First-principles data

Calculations on Y2MgF8 (C2/m, No. 12) ([010] axis strained uniaxially by +3%) with DFT (PBEsol) yield a volume of 13.1 Å³/atom.
Calculations on wurtsalt ZrZnN2 (P3m1, No. 156) with r2SCAN meta-GGA yield a volume of 12.3 Å³/atom.
With MACE-MPA-0 (machine-learned potential), we obtain for Nb2Ta2CN3 (Amm2, No. 38) a volume of 11.1 Å³/atom.
Calculations on ordered BeZnS1.75Se0.25 (P3m1, No. 156) with DFT (PBEsol) yield a volume of 17.0 Å³/atom.
With r2SCAN+rVV10, we obtain for TiAu2 (I4/mmm) a volume of 16.6 Å³/atom. As measured, it has a volume of 16.74 Å³/atom (diffraction).
Calculations on Bi2AlScO6 (Cm, No. 8) with DFT-LDA yield a volume of 12.7 Å³/atom.
Calculations on PbSnSSe (Cm) with HSE06 hybrid DFT yield a volume of 27.6 Å³/atom.
Calculations on cadmium selenide (CdSe) (P3121, No. 152) with PET-MAD-S 1.6 (machine-learned potential) yield a volume of 25.5 Å³/atom. In experiments on CdSe (P63mc), the volume is 28.05 Å³/atom (diffraction).
Calculations on CuCdZr (P-6m2, No. 187) with r2SCAN+rVV10 yield a volume of 17.6 Å³/atom.
Calculations on Bi2SnIn2 (C2/m, No. 12) ((100)-plane biaxial strain: -0.5%) with DFT (PBEsol) yield a volume of 28.2 Å³/atom.
With r2SCAN+rVV10, we obtain for Pb4SO3 (Pm, No. 6) a volume of 22.1 Å³/atom.
Calculations on Fe2CaSiP (I4mm, No. 107) with r2SCAN+rVV10 yield a volume of 14.4 Å³/atom.